Calculated properties

TaWCo6 (space group P-6m2)
functional: r2SCAN
Bader partial charge averaged over Ta sites: 1.27 e
Bader partial charge averaged over W sites: 0.67 e
Bader partial charge averaged over Co sites: -0.32 e

ZnGa6Sn (space group #2)
functional: HSE06
calculated band gap: 0.0 eV

KPO2NH (space group #148)
functional: r2SCAN
Bader partial charge averaged over K sites: 0.88 e
Bader partial charge averaged over P sites: 3.74 e
Bader partial charge averaged over O sites: -1.56 e
Bader partial charge averaged over N sites: -1.96 e
Bader partial charge averaged over H sites: 0.47 e

Ra3EuTa2O9 (space group #164)
functional: r2SCAN
Bader partial charge averaged over Ra sites: 1.62 e
Bader partial charge averaged over Eu sites: 1.68 e
Bader partial charge averaged over Ta sites: 2.92 e
Bader partial charge averaged over O sites: -1.37 e

Pd4Pt2Ag (space group #166)
functional: r2SCAN
Fermi-level density of states: 1.32 per eV per atom

BaInAsO (space group #26)
functional: r2SCAN+rVV10
n(As 4s) per atom summed over filled states: 1.6
barycentre of the filled part of the As 4s band referenced to the valence band edge Ev: -9.91 eV
n(As 4p) per atom summed over filled states: 4.2
barycentre of the filled part of the As 4p band referenced to the valence band edge Ev: -1.61 eV
n(O 2p) per atom summed over filled states: 5.0
barycentre of the filled part of the O 2p band referenced to the valence band edge Ev: -3.62 eV

Na2CdHfO4 (space group #10)
functional: r2SCAN
energy above the convex hull: 52 meV atom⁻¹
cohesive energy (E_coh): 5.02 eV/atom
D_calc: 6.59 g/cm³
formation energy per atom including spin-orbit coupling: -2.396 eV/atom

LaVSi (space group P4/nmm)
functional: r2SCAN
ħω_p: 2.35 eV
root-mean-square Fermi velocity: 2.70 ×10⁵ m/s
resistivity–mean free path product (ρλ): 26.7 ×10⁻¹⁶ Ω m²
smallest intraband plasma frequency: 1.65 eV
max. plasma freq.: 2.63 eV
resistivity–mean free path product along the best axis: 21.5 ×10⁻¹⁶ Ω m²

Tl2Y2PaSe6 (space group #12)
functional: r2SCAN+rVV10
n(Tl 6s) per atom summed over filled states: 1.9
barycentre of the filled part of the Tl 6s band referenced to the valence band edge Ev: -5.40 eV
n(Tl 6p) per atom summed over filled states: 0.9
n(Y 4d) per atom summed over filled states: 1.7
n(Pa 6d) per atom summed over filled states: 2.4
n(Pa 5f) per atom summed over filled states: 1.8

ordered LiMg0.5Zn0.5PdGa (space group #115)
functional: r2SCAN
width of the photon-energy range with hyperbolic dispersion: 0.00 eV
mean imaginary part of the interband dielectric function from 800 to 2500 nm: 17

Ba2Au5Sb3 (space group #72)
functional: r2SCAN+rVV10
Vzz at the Ba nucleus: -1.50 ×10²¹ V/m²
quadrupole asymmetry parameter for barium: 0.35
abs(CQ) for Ba: 8.55 MHz
position of the highest-frequency peak in the barium NQR spectrum: 4.36 MHz

Ti2Cu3 (space group #139)
functional: r2SCAN
V/N: 14 Å³/atom
experiment: volume = 13.77 Å³/atom (diffraction)